{"formula": "tetragonal ordered In0.5Ga0.25Al0.25P", "sg": "P-4m2, no. 115", "case": "+1% (001) biaxial strain", "xc": "GGA-PBEsol", "atomic volume [A^3/atom]": 22.9}
{"formula": "orthorhombic ordered PbTi0.5Zr0.5O3", "sg": "Pmm2, no. 25", "xc": "SevenNet-0 (machine-learned potential)", "atomic volume [A^3/atom]": 14.5}
{"formula": "cubic SrTiO3", "sg": "Pm-3m", "xc": "optB88-vdW", "atomic volume [A^3/atom]": 12.1, "expt.": "volume = 11.85 Å³/atom (diffraction)"}
{"formula": "monoclinic ordered Zr0.5Ti0.5VN2", "sg": "P2/m, no. 10", "case": "+1.2% (001) biaxial strain", "xc": "r2SCAN meta-GGA", "remark": "doubtful", "atomic volume [A^3/atom]": 9.9}
{"formula": "hexagonal Al6CuIr", "sg": "P-6m2, no. 187", "case": "under 6 GPa", "xc": "RPBE", "atomic volume [A^3/atom]": 15.2}
{"formula": "tetragonal Pd2NCl", "sg": "P4_2, no. 77", "xc": "GGA-PBE", "atomic volume [A^3/atom]": 19.8}
{"formula": "orthorhombic GaIn2N2As", "sg": "Imm2, no. 44", "xc": "PET-OMAD-S+D3(BJ) (machine-learned potential)", "atomic volume [A^3/atom]": 17.0}
{"formula": "tetragonal Ta3Zn2NaO10", "sg": "P4/mmm, no. 123", "xc": "GGA-PBE", "atomic volume [A^3/atom]": 14.3}